formula, symmetry, case, observed, theory, remark, result
Ge2Sb4SeTe7, Cm, "sheet, 2 layers", -, rev-vdW-DF2, doubtful, work function 4.52 eV
Ga3Al2AsSb4, Cm, "(010) surface, 8.6 Å film", -, DFT-PBEsol, -, surface energy 0.58 J/m²
Pt, Fm-3m, -, -, DFT (LDA), doubtful, density of states within about 0.4 eV of the Fermi level 1.565 states/eV per atom
CuPt-ordered AlGaAs2, -, "(11-20) slab, 10.2 Å film", -, DFT-PBEsol, -, ionization potential 5.16 eV
hexagonal diamond (C), -, "(0001) slab, 8.3 Å film, hydrogen-capped", -, DFT (LDA), -, electron affinity 1.02 eV
B2 AlCo, Pm-3m, -, -, SevenNet-0 (machine-learned potential), -, volume 11.6 Å³ per atom
B20 NiSi, P213, "(001) slab, 8.9 Å film", -, DFT-PBEsol, -, mean distance to the nearest neighbour 2.309 Å; distance between the film's outermost nuclei 7.637 Å; shortest distance between two atoms 2.255 Å
ZnHgSSe, P3m1, -, -, DFT-HSE06, -, computed band gap 0.83 eV
monoclinic ZrO2, -, "(001) slab, 7.8 Å film", "ZrO2 (monoclinic, P21/c): mean surface energy 2.9 J/m² (surface enthalpy, hydrated surface, averaged over facets, calorimetry on nanoparticles)", DFT-PBEsol, -, surface energy 1.45 J/m²
Al2AgNi, C2/m, "(010) slab, 7.1 Å film", -, EAM (force field), -, surface energy 1.27 J/m²
LaGaSb2, C2221, -, -, DFT-PBEsol, doubtful, density of states within about 0.2 eV of the Fermi level 0.229 states/eV per atom
HfSnSe4, Pc, -, -, TPSS, doubtful: it includes the strain energy of another functional's geometry, energy of formation -0.75 eV per atom
InAs, -, "neutral arsenic vacancy, 32-atom cell, As-rich", -, PET-OMat-S (machine-learned potential), -, defect formation energy 2.18 eV
wolframite TaInO4, -, "neutral indium vacancy, 24-atom cell", -, DFT-PBEsol, -, computed widest gap near the Fermi level 3.047 eV; computed gap between filled and empty levels 0.000 eV
AlIn2Sb3, I-4m2, "(100) slab, 4.5 Å film", -, DFT-PBEsol, -, surface energy 0.43 J/m²
Si4C3Ge, Amm2, "neutral carbon self-interstitial, 48-atom cell", -, r2SCAN+rVV10, -, density of states within about 0.4 eV of the Fermi level 0.037 states/eV per atom
MgK2H2F2, I4/mmm, "(001) slab, 6.6 Å film", -, HSE06@PBE, -, electron affinity 0.73 eV
Ca8P2SbAsI4, P-1, -, -, HSE06@PBE, -, computed band gap 2.06 eV
NbTi2HfN4, P3m1, "substitutional molybdenum impurity at the titanium site (site 1 of 2), 1 in 8", -, DFT-PBE, -, lattice constant a 2.999 Å; lattice constant c 10.72 Å; mean distance from the doped site to its 6 nearest neighbours 2.159 Å; change in volume per atom 0.130 %
stannite SnCdCu2S4, -, "neutral copper vacancy, 32-atom cell, from the pure elements", -, TPSS, doubtful: it includes the strain energy of another functional's geometry, defect formation energy 0.35 eV
AlB2-type NbB2, P6/mmm, "(10-11) slab, 4.2 Å film", -, DFT-PBEsol, -, surface energy 2.47 J/m²
LuLaO3, P21/m, "(010) slab, 7.5 Å film", -, DFT-r2SCAN, "doubtful: the cells may differ in a second way, such as a distortion that only some of them made, so their differences needn't come from the stated change", ionization potential 4.36 eV
In2AlAs3, I-4m2, "(100) surface, 10.5 Å film", -, DFT-r2SCAN, -, mean distance to the nearest neighbour 2.540 Å; distance between the film's outermost nuclei 9.055 Å; shortest distance between two atoms 2.425 Å
rock-salt RbCl, Fm-3m, -, volume 35.63 Å³/atom (diffraction), PBE+D3, -, volume 37.8 Å³ per atom
NbTiC2, R-3m, "(11-20) slab, 6.2 Å film", -, DFT-PBEsol, -, density of states within about 0.2 eV of the Fermi level 0.571 states/eV per atom
LiLaIn3Ga3, P-4m2, -, -, PET-OMat-S (machine-learned potential), -, volume 22.9 Å³ per atom
Rh2CoFeSc2, C2/m, -, -, DFT (LDA), -, net moment 0.49 μB per atom
alpha-HfNCl, -, "freestanding sheet, 1 layer", -, optB88-vdW, -, ionization potential 6.68 eV
GaIn3Se2S2, P3m1, "substitutional tellurium impurity at the selenium site (site 1 of 2), 1 in 8", -, PBE+D3(BJ), -, lattice constant a 3.898 Å; lattice constant c 16.42 Å; mean distance from the doped site to its 3 nearest neighbours 2.786 Å; change in volume per atom 1.510 %
B2 HfRu, Pm-3m, -, -, DFT (LDA), -, density of states within about 0.2 eV of the Fermi level 0.243 states/eV per atom; mean Fermi velocity 7.122 10⁵ m/s
rocksalt LiCl, -, "(110) slab, 14.3 Å film", -, PBE+D3, -, electron affinity 1.58 eV
BAlAsSb, R3m, "(11-20) slab, 5.8 Å film", -, RPBE, -, ionization potential 4.12 eV